{"compound": "YLuAl2O6 (yttrium lutetium aluminum oxide)", "space_group": "P-3m1", "system": "in the YLuSc2O6 lattice", "method": "HSE", "mean distance to the nearest neighbour [Å]": 2.040, "mean distance from the Al site to its 5 nearest neighbours [Å]": 2.002}
{"compound": "BaSi2 (barium silicide)", "space_group": "P4332", "system": "+2.4% (001) biaxial strain, out-of-plane dimension fixed", "lab value": "unstrained BaSi2 (Pnma): band gap = 1.3 eV", "method": "r²SCAN", "calculated band gap [eV]": 0.15}
{"compound": "MgAgGaSe3 (magnesium silver gallium selenide)", "space_group": "Cm", "method": "mBEEF", "formation energy [eV/atom]": -0.77}
{"compound": "A15 Nb3Si", "method": "HSE12", "density of states within about 0.2 eV of the Fermi level [states/eV per atom]": 0.730}
{"compound": "InYAl2N4 (indium yttrium aluminum nitride)", "space_group": "P3m1", "system": "under biaxial strain of +1.5% in the (0001) plane", "method": "WC", "calculated band gap [eV]": 1.32}
{"compound": "C3H7NO2", "space_group": "P-1", "lab value": "volume = 9.91 Å³/atom (diffraction)", "method": "rVV10", "remark": "doubtful: two programs disagree under rVV10", "volume [Å³/atom]": 8.9}
{"compound": "BaZrHf2O7 (barium zirconium hafnium oxide)", "space_group": "C2", "method": "SevenNet-0 (machine-learned potential)", "shear modulus (Hill average) [GPa]": 41.65, "Young's modulus (Hill average) [GPa]": 112.4, "Poisson's ratio (Hill average)": 0.349, "longitudinal speed of sound in a polycrystal [km/s]": 4.845, "transverse speed of sound in a polycrystal [km/s]": 2.331, "elastic Debye temperature [K]": 325.8}
{"compound": "AlHf2NbO8 (aluminum hafnium niobium oxide)", "space_group": "I-4m2", "method": "SCAN", "remark": "doubtful: it includes the strain energy of another functional's geometry", "formation energy [eV/atom]": -3.28}